With LDA, we obtain for HgZnSn$_2$Bi$_4$ (No. 82) (remark: without LO-TO splitting) an ω$_{max}$(Γ) of 168 cm⁻¹. With r2SCAN, we obtain for BiSeO (No. 139) (uniaxial [001] strain of -1%) a mean atomic volume of 20.6 Å^3/atom. With r2SCAN, we obtain for RbSnH (No. 11) a mean atomic volume of 30.7 Å^3/atom. With TPSS, we obtain for Mg$_2$Pt (No. 140) (remark: doubtful) a density of states within about 0.2 eV of the Fermi energy of 0.246 states/eV per atom. Calculations on CdHgS$_2$ (No. 122) (+1.5% equibiaxial strain in (100), other strain components zero) with SevenNet-0+D3(BJ) (machine-learned potential) yield a lowest q = 0 optical phonon frequency ν$_{opt}$ (minus sign if imaginary) of 24.82 cm⁻¹. Calculations on TaZr$_2$TiN$_4$ (No. 25) (at the lattice parameters of HfZr$_2$TiN$_4$) with rev-vdW-DF2 yield a density of states within about 0.2 eV of the Fermi energy of 0.400 states/eV per atom. With r2SCAN, we obtain for CsY$_2$TlSe$_4$ (No. 187) (uniaxial [0001] strain of +1%) a unit-cell edge length a of 4.192 Å, a cell length c of 16.28 Å, a crystal density of 5.571 g/cm³, a mean nearest-neighbor separation of 3.036 Å, a shortest Tl–neighbor distance in the first coordination shell of 3.353 Å and a longest center-to-vertex distance in the Tl coordination polyhedron of 3.353 Å. Calculations on W$_2$SiGe (No. 10) with PET-OMAD-S (machine-learned potential) yield a formation energy from the elements of 0.28 eV atom⁻¹. Calculations on Sc$_2$SeP (No. 194) with MACE-MPA-0 (machine-learned potential) yield a mean atomic volume of 19.7 Å^3/atom. With PBEsol, we obtain for θ-Al$_2$Cu a calculated energy band gap of 0.00 eV. Experiment gives it a band gap of 0 eV (Al2Cu type, a metal, no gap). Calculations on TaVN (No. 164) with rVV10 yield a density of states within about 0.2 eV of the Fermi energy of 0.639 states/eV per atom. With PET-OMat-S (machine-learned potential), we obtain for Sc$_4$NiIr$_3$ (No. 139) a lowest q = 0 optical phonon frequency ν$_{opt}$ (minus sign if imaginary) of 104.0 cm⁻¹. With HISS, we obtain for V$_6$IrGe (No. 200) a mean atomic volume of 13.0 Å^3/atom. Calculations on Ga$_3$Al$_2$P$_3$Sb$_2$ (No. 160) with PET-OMAD-S (machine-learned potential) yield a bulk modulus B$_0$ of 65 GPa. With optB88-vdW, we obtain for Ga$_3$AsSb$_2$ (No. 119) a calculated energy band gap of 0.00 eV. With PBEsol, we obtain for Zr2WN3 (P-3m1) a formation energy from the elements of -1.29 eV atom⁻¹. With r2SCAN, we obtain for TaNbPd$_4$ (No. 47) a mean atomic volume of 15.6 Å^3/atom. Calculations on GaAl$_3$N$_4$ (No. 156) (uniaxial [0001] strain of +0.75%) with DSH yield a calculated energy band gap of 5.28 eV. Experiment gives Al0.75Ga0.25N (alloy, wurtzite, P63mc) a band gap of 5.25 eV (film, 300 K, deep-UV photoluminescence). With HSE06, we obtain for W$_2$N (No. 59) a density of states within about 0.2 eV of the Fermi energy of 0.255 states/eV per atom. Calculations on Sn$_2$PbSi$_5$ (No. 111) with HSE06 yield a calculated E$_g$^dir of 0.542 eV, a Voigt–Reuss–Hill shear modulus of 45.06 GPa, a VRH Young's modulus of 110.7 GPa, a second-order elastic constant C$_{11}$ of 112.0 GPa, a second-order elastic constant C$_{12}$ of 45.17 GPa and a second-order elastic constant C$_{13}$ of 46.13 GPa. With SG4, we obtain for CsRb2TlCl6 (R3) a calculated E$_g$^dir of 2.801 eV. Calculations on Hg$_4$BrCl$_5$I$_2$ (No. 42) with r2SCAN+D3(BJ) yield a formation energy from the elements of -0.71 eV atom⁻¹. With rVV10, we obtain for Al$_2$Te$_2$ClBr (No. 8) a mean atomic volume of 32.2 Å^3/atom. With HISS, we obtain for SrCu$_2$Ga (No. 12) a lowest q = 0 optical phonon frequency ν$_{opt}$ (minus sign if imaginary) of 67.99 cm⁻¹.